Calculated properties

| Compound | Symmetry | experimental value | Functional | Remark | Result |
|---|---|---|---|---|---|
| PdSnF6 | R-3 | - | r2SCAN+rVV10 | - | largest atomic moment 1.46 μB; magnetisation 0.00 T; lead of parallel spins over the best other order -4 meV per magnetic atom |
| sodium ferrite | P41212, #92 | NaFeO2 (R-3m): saturation moment per atom 1.25 μB (in a saturating field, pulsed-field magnetization to 25 T); NaFeO2 (β, Pna21): ordered moment 4.2 μB (for Fe, 290 K) | HSE06 | - | largest atomic moment 3.74 μB; magnetisation 0.00 T; lead of parallel spins over the best other order -289 meV per magnetic atom |
| Nb3WSe8 | Cm, #8 | - | r2SCAN+rVV10 | the magnetic order is undecided | largest atomic moment 0.47 μB; magnetisation 0.04 T; size of the spin polarisation at Fermi level 90 %; lead of parallel spins over the best other order 0.0 meV per magnetic atom |
| MnPt7Ge2 | I4/mmm, #139 | - | r2SCAN | - | largest atomic moment 4.18 μB; magnetisation 0.00 T; size of the spin polarisation at Fermi level 0.00 %; lead of parallel spins over the best other order -10 meV per magnetic atom |
| SrLu7W8O32 | P1, #1 | - | r2SCAN+U | the magnetic order is undecided | largest atomic moment 0.41 μB; magnetisation 0.02 T |
| MnAu | P4/mmm, #123 | ordered moment 4.6 μB (CsCl type, tetragonally distorted at room temperature, for Mn, extrapolated to 0 K) | r2SCAN | - | largest atomic moment 4.20 μB; magnetisation 0.00 T; size of the spin polarisation at Fermi level 0.00 %; lead of parallel spins over the best other order -115 meV per magnetic atom |
| Bi3RuNb12O36 | P1, #1 | - | r2SCAN | the magnetic order is undecided | largest atomic moment 3.32 μB; magnetisation 0.09 T; lead of parallel spins over the best other order -1 meV per magnetic atom |
| 4H-barium rhodate | - | - | r2SCAN | - | largest atomic moment 0.53 μB; magnetisation 0.17 T; size of the spin polarisation at Fermi level 98 %; lead of parallel spins over the best other order 16 meV per magnetic atom |
| LuNiO3 | P21/c | ordered moment 1.4 μB (monoclinic P21/n, for Ni, larger-moment Ni site, charge-ordered) | r2SCAN+U | - | largest atomic moment 1.49 μB; magnetisation 0.23 T; lead of parallel spins over the best other order 24 meV per magnetic atom |
| RuZn3 | I4/mmm, #139 | - | r2SCAN | - | largest atomic moment 0.72 μB; magnetisation 0.00 T; size of the spin polarisation at Fermi level 0.00 %; lead of parallel spins over the best other order -10 meV per magnetic atom |
| CeCu4Al | Cmmm, #65 | - | r2SCAN | - | largest atomic moment 0.85 μB; magnetisation 0.00 T; size of the spin polarisation at Fermi level 0.00 %; lead of parallel spins over the best other order -8 meV per magnetic atom |
| NaPr2MnTi2O9 | P1, #1 | - | r2SCAN+U | 4f moments left out | largest atomic moment 3.31 μB; magnetisation 0.00 T; lead of parallel spins over the best other order -4 meV per magnetic atom |
| Ca35RuN12Te18 | P1, #1 | - | r2SCAN+rVV10 | the magnetic order is undecided | largest atomic moment 1.05 μB; magnetisation 0.01 T; lead of parallel spins over the best other order 0.0 meV per magnetic atom |
| TiFe15P64 | C2, #5 | - | r2SCAN | - | largest atomic moment 0.76 μB; magnetisation 0.00 T; lead of parallel spins over the best other order -2 meV per magnetic atom |
| Bi24ReTe23Se24 | P1 | - | r2SCAN+rVV10 | - | largest atomic moment 1.41 μB; magnetisation 0.00 T; size of the spin polarisation at Fermi level 0.00 %; lead of parallel spins over the best other order -2 meV per magnetic atom |
| CeCuZnP2 | P3m1, #156 | - | r2SCAN | the magnetic order is undecided | largest atomic moment 0.97 μB; magnetisation 0.00 T; size of the spin polarisation at Fermi level 0.00 % |
| quadruple perovskite NdCu3Fe4O12 | - | - | r2SCAN+U | 4f moments left out | largest atomic moment 3.91 μB; magnetisation 0.00 T; lead of parallel spins over the best other order -192 meV per magnetic atom |
| Ru2TaGe | I4/mmm, #139 | - | r2SCAN+rVV10 | the magnetic order is undecided | largest atomic moment 0.45 μB; magnetisation 0.18 T; size of the spin polarisation at Fermi level 84 %; lead of parallel spins over the best other order 0.3 meV per magnetic atom |
| BiMgCrO5 | P21/c, #14 | - | r2SCAN+rVV10 | - | largest atomic moment 0.77 μB; magnetisation 0.11 T; lead of parallel spins over the best other order 4 meV per magnetic atom |
| Mo3Co3N | Fd-3m | - | PBEsol | the magnetic order is undecided | largest atomic moment 0.80 μB; magnetisation 0.27 T; size of the spin polarisation at Fermi level 8 %; lead of parallel spins over the best other order 3 meV per magnetic atom |
| hcp europium | - | Eu (Im-3m): ordered moment 5.9 μB (for Eu, average atomic moment, neutron diffraction) | r2SCAN | - | largest atomic moment 7.36 μB; magnetisation 0.00 T; size of the spin polarisation at Fermi level 0.00 %; lead of parallel spins over the best other order -7 meV per magnetic atom |
| NiPt4 | I4/m | - | r2SCAN | - | largest atomic moment 1.05 μB; magnetisation 0.40 T; size of the spin polarisation at Fermi level 43 %; lead of parallel spins over the best other order 31 meV per magnetic atom |
| Ag16Hg8Sn7VSe8S24 | Cm, #8 | - | r2SCAN+rVV10 | the magnetic order is undecided | largest atomic moment 0.96 μB; magnetisation 0.01 T; lead of parallel spins over the best other order 0.0 meV per magnetic atom |
| MnAu3(IO3)6 | P-1, #2 | - | r2SCAN | the magnetic order is undecided | largest atomic moment 3.31 μB; magnetisation 0.10 T; lead of parallel spins over the best other order 0.0 meV per magnetic atom |